{"formula": "NaLaSe2", "sg": "R-3m", "xc": "hybrid DFT (HSE06)", "E_f [eV atom⁻¹]": -1.96}
{"formula": "AgNCO", "sg": "P21/m", "case": "Ca substituting for Ag, 1 in 8", "xc": "optB88-vdW", "remark": "doubtful: it includes the strain energy of another functional's geometry", "substitutional energy [eV]": -3.85}
{"formula": "GeTe2", "sg": "I-42d", "xc": "DFT (LDA)", "E_f [eV atom⁻¹]": 0.06}
{"formula": "Rb2KTaNb2O9", "sg": "P3m1", "xc": "N12", "incompressibility [GPa]": 109}
{"formula": "Ca3Ag2Zn", "sg": "P4/mmm", "case": "(101) facet, 6.9 Å thin film", "xc": "hybrid DFT (HSE06)", "electron work function [eV]": 3.08}
{"formula": "NbPt2SeS2Te3", "sg": "Cm", "xc": "hybrid DFT (HSE06)", "DOS within ~0.4 eV of EF [states/eV per atom]": 0.359}
{"formula": "MgLaPd4In2", "sg": "R-3m", "xc": "hybrid DFT (HSE06)", "DOS within ~0.4 eV of EF [states/eV per atom]": 0.404}
{"formula": "HfSn2PtS8", "sg": "P3m1", "case": "Se substituting for S (site 6 of 8), 1-in-24 replacement", "xc": "hybrid DFT (HSE06)", "remark": "doubtful: it includes the strain energy of another functional's geometry", "substitutional energy [eV]": 0.13}
{"formula": "Mg2NiPdO6", "sg": "R3", "xc": "DFT (PBEsol)", "remark": "doubtful: two programs disagree under PBEsol", "conduction-band effective mass [m0]": 4.42}
{"formula": "GaAl3N2P2", "sg": "Cm", "xc": "PET-OMAD-S (machine-learned potential)", "frequency of the lowest Γ-point optical mode (negative values denote imaginary frequencies) [cm⁻¹]": 95.82}
{"formula": "TiNbSi4", "sg": "C2/m", "xc": "DFT (PBEsol)", "DOS within ~0.4 eV of EF [states/eV per atom]": 0.413}
{"formula": "CaNiO", "sg": "P42/mmc", "xc": "PBEsol+DMFT", "largest long-lived d-shell local moment in the paramagnetic state [μB]": 0.000, "maximum instantaneous local moment of a d shell [μB]": 0.842}
{"formula": "LiFeAl2O6", "sg": "C2/m", "case": "Ru substituting for Fe, 1-in-5 replacement", "xc": "r²SCAN+rVV10", "remark": "not the ground state", "total magnetic moment per cell [μB]": 15, "largest local magnetic moment (spin contribution) [μB]": 2.566}
{"formula": "Sr4RhAg2", "sg": "C2/m", "case": "(110) facet, 8.8 Å thin film", "xc": "DFT (r2SCAN)", "electron work function [eV]": 2.42}
{"formula": "Fe2Co2Al", "sg": "R-3m", "xc": "EAM (force field)", "second-order elastic constant C44 [GPa]": 59.17, "VRH Poisson's ratio": 0.307, "longitudinal acoustic velocity (polycrystalline average) [km s⁻¹]": 5.851, "S-wave velocity of the polycrystalline material [km s⁻¹]": 3.090, "Debye characteristic temperature from elastic data [K]": 448.3}
{"formula": "VRhSb", "sg": "F-43m", "case": "(110) surface, 6.4 Å film", "xc": "DFT (r2SCAN)", "magnetic moment per atom [Bohr magnetons per atom]": 0.35}
{"formula": "tetragonal MgF2", "case": "O substituting for F, doped at 1 in 16, biaxially strained by -1% in the (001) plane", "observed": "undoped MgF2 (P42/mnm): band gap = 12.4 eV (reflectance)", "xc": "HSE06@PBE", "remark": "doubtful", "computed widest gap in the density of states around EF [eV]": 4.310}
{"formula": "Cd5ZnSe5Te", "sg": "Pmm2", "xc": "DD-RSH-CAM", "computed widest gap in the density of states around EF [eV]": 1.645, "computed energy gap between occupied and unoccupied states [eV]": 1.645}
{"formula": "NbNi3", "sg": "R-3m", "xc": "r²SCAN+rVV10", "DOS within ~0.4 eV of EF [states/eV per atom]": 0.755}
{"formula": "MgCuAs", "sg": "P3m1", "case": "(11-20) facet, 8.2 Å thin film", "xc": "DFT (r2SCAN)", "valence band maximum below the vacuum level [eV]": 4.07}
{"formula": "MgCu5", "sg": "P6/mmm", "case": "neutral Mg-site vacancy, supercell size: 36 atoms", "xc": "hybrid DFT (HSE06)", "DOS within ~0.4 eV of EF [states/eV per atom]": 0.260}
{"formula": "HfSnS3Se", "sg": "Imm2", "case": "(110) surface, 5.2 Å film", "xc": "r²SCAN+SOC", "computed min. direct gap [eV]": 1.455}
{"formula": "Hf2CoNi6", "sg": "C2/m", "case": "(001) facet, 17.8 Å thin film", "xc": "DFT (PBEsol)", "DOS within ~0.2 eV of EF [states/eV per atom]": 1.080, "electron spin polarization in an energy window around EF [%]": -18.01, "largest local magnetic moment (spin contribution) [μB]": 0.694}
{"formula": "TaRh2", "sg": "Cmcm", "case": "(010) facet, 11.9 Å thin film", "xc": "DFT (r2SCAN)", "⟨dNN⟩ [angstrom]": 2.659, "film thickness t from the outermost nuclear positions [angstrom]": 10.06, "minimum nearest-neighbour distance [angstrom]": 2.586}
{"formula": "La2PTe", "sg": "R-3m", "xc": "HSE12", "DOS within ~0.4 eV of EF [states/eV per atom]": 0.326}
{"formula": "Ti3Ir2NiGa3", "sg": "P-62m", "xc": "DFT (r2SCAN)", "second-order elastic constant C33 [GPa]": 279.9, "second-order elastic constant C44 [GPa]": 104.5, "VRH Poisson's ratio": 0.282, "longitudinal acoustic velocity (polycrystalline average) [km s⁻¹]": 5.603, "S-wave velocity of the polycrystalline material [km s⁻¹]": 3.089, "Debye characteristic temperature from elastic data [K]": 419.9}
{"formula": "V2Mo2S4TeSe3", "sg": "Pm", "xc": "r²SCAN+D3(BJ)", "DOS within ~0.4 eV of EF [states/eV per atom]": 0.229, "electron spin polarization in an energy window around EF [%]": -37.75, "largest local magnetic moment (spin contribution) [μB]": 1.009}
{"formula": "NbPtSi", "sg": "Pnma", "case": "(010) surface, 7.6 Å film", "xc": "hybrid DFT (HSE06)", "electron work function [eV]": 4.56}
{"formula": "SrClBr", "sg": "P4/nmm", "case": "neutral Cl-site vacancy, relative to the pure elements, supercell of 24 atoms", "xc": "PET-OMat-S (machine-learned potential)", "E_f [eV]": 4.51}
{"formula": "Ti4MnSe8", "sg": "I-4m2", "case": "neutral Se-site vacancy (3-fold site), supercell size: 26 atoms", "xc": "DFT (PBEsol)", "mean outward relaxation of the nearest neighbours around the defect [angstrom]": 0.531, "displacement d_max of the most displaced host atom [angstrom]": 0.598}
{"formula": "Fe2Rh3Cu", "sg": "P-3m1", "case": "(10-10) facet, 7.2 Å thin film", "xc": "DFT (r2SCAN)", "remark": "doubtful", "electron work function [eV]": 4.51}
{"formula": "CoPt4Ni4", "sg": "I4/mmm", "xc": "EAM (force field)", "V/N [A^3/atom]": 12.4}